Calculated properties

Crystal & Space group & Case & Theory & Remark & Calculated bandgap energy [eV] & observed \\
\hline
orthorhombic gold copper sulfide AuCuS & #63 & - & HSE06 & - & 0.74 & - \\
orthorhombic ordered Mo$_{0.25}$W$_{0.75}$Te$_2$ & #44 & -1% biaxial strain in the (010) plane & PBE0 & - & 1.85 & - \\
monoclinic zirconium platinum sulfide ZrPt$_2$S$_6$ & #12 & -1.5% uniaxial strain along [010], other dimensions held & HSE06+D3 & - & 1.84 & - \\
monoclinic Ag$_2$Au$_6$GeSb & #5 & - & AM05 & - & 0.00 & - \\
tetragonal strontium zinc oxide Sr$_4$ZnO$_5$ & #87 & - & PBEsol & - & 2.57 & - \\
Mn2SnPb3 & Fmm2 & +1.2% biaxial strain in the (001) plane & r²SCAN & - & 0.00 & - \\
monoclinic Pt-Au-Pd-Al compound PtAu$_3$Pd$_3$Al & #15 & - & HSE06 & - & 0.00 & - \\
tetragonal nickel gallium arsenide Ni$_5$GaAs & #123 & on the lattice of Ni5MgAs & LDA & - & 0.00 & - \\
PdFeCl4 & I-4 & spins up-up-down-down & PBEsol & - & 0.00 & - \\
2H-ScCuO$_2$ & #194 & +2.4% shear strain between [1-100] and [11-20] & HLE17 & - & 2.98 & unstrained ScCuO2 (phase not stated): optical gap 3.3 eV \\
trigonal ordered TiS$_{1.5}$Te$_{0.5}$ & #156 & - & HSE06+D3(BJ) & - & 0.00 & - \\
monoclinic C$_{14}$H$_{24}$N$_2$NiO$_{15}$P$_4$ & #15 & - & DD-r2SCANH & - & 5.47 & - \\
tetragonal Gd-Co-Pb compound GdCoPb$_5$ & #123 & -1% biaxial strain in the (001) plane & PBEsol+DMFT & 4f levels left out & 0.00 & - \\
Hf2TiSi2 & C2/m & - & r2SCAN+rVV10 & - & 0.00 & - \\
tetragonal ordered Si$_{0.125}$Ge$_{0.875}$ & #115 & at 4.5 GPa & HSE06 & - & 0.84 & - \\
orthorhombic ordered Sc$_{0.2}$Al$_{0.8}$N & #71 & -2.4% biaxial strain in the (001) plane & PBEsol & - & 1.43 & Sc0.2Al0.8N (alloy, P63mc): band gap 5.0 eV (film, absorption edge from spectroscopic ellipsometry) \\
Ti4IrAu & P4/mmm & - & HSE06 & - & 0.00 & - \\
cubic rubidium iron hydride Rb$_3$FeH$_6$ & #225 & - & HSE06 & doubtful: the run may have ended in a false, metastable or unconverged electronic or spin state & 0.00 & - \\
double perovskite Ba2YSbO6 & Fm-3m & +6.75% shear strain between [110] and [001] & r2SCAN0 & - & 6.92 & - \\
C16H10ZnN4S4 & C2 & +1% biaxial strain in the (010) plane & HSE06+D3(BJ) & - & 3.59 & - \\
orthorhombic K$_2$Li$_4$SbAs & #25 & +0.75% biaxial strain in the (001) plane & HSE06 & - & 1.32 & - \\
tetragonal copper gold aluminum telluride CuAuAl$_2$Te$_4$ & #82 & at 2 GPa & GW (G0W0@r2SCAN) & - & 1.88 & - \\
CO$_2$-III & #64 & - & HISS & - & 9.33 & - \\
monoclinic barium carbide BaC$_2$ & #15 & - & r²SCAN & - & 2.32 & - \\